| Formula | Symmetry | System | experiment | Theory | Remark | Computed band gap [eV] |
|---|---|---|---|---|---|---|
| CuRuHf2 | Fm-3m, No. 225 | +1.6% [110] uniaxial strain | - | PBEsol | - | 0.00 |
| CaAl2S4 | I422 | - | CaAl2S4 (Fddd): band gap 4.83 eV (single crystal, 13 K, optical absorption) | LDA | - | 3.17 |
| Ga2Ti6O | Fm-3m, No. 225 | - | - | TPSSh | doubtful | 0.43 |
| NiMo | Pmma, No. 51 | keeping the MoIr lattice | - | r2SCAN | - | 0.00 |
| ZrLu2N3 | P-3m1, No. 164 | keeping the Y2ZrN3 lattice | - | HSE06 | - | 0.00 |
| MgMn3SeTe3 | C2 | on the lattice of MgMn3STe3 | - | HISS | doubtful | 3.03 |
| NaKS | P4/nmm, No. 129 | - | - | r2SCAN+D3(BJ)-ATM | - | 3.20 |
| CdPb4S3Se2 | I4mm, No. 107 | - | - | rev-vdW-DF2 | doubtful: the gap is so narrow that the bands may be crossed or inverted | 0.11 |
| SnMgPb2Te4 | R3m, No. 160 | - | - | sX-LDA | - | 0.54 |
| Zn3MgNa2KRbP4 | Cm, No. 8 | - | - | r2SCAN50 | - | 3.53 |
| Sr2CaS3 | P-3m1 | - | - | MS2 | - | 2.89 |
| Ga2Se2S | Cm, No. 8 | ε_biax = -3% in the (100) plane | - | TASK | - | 1.93 |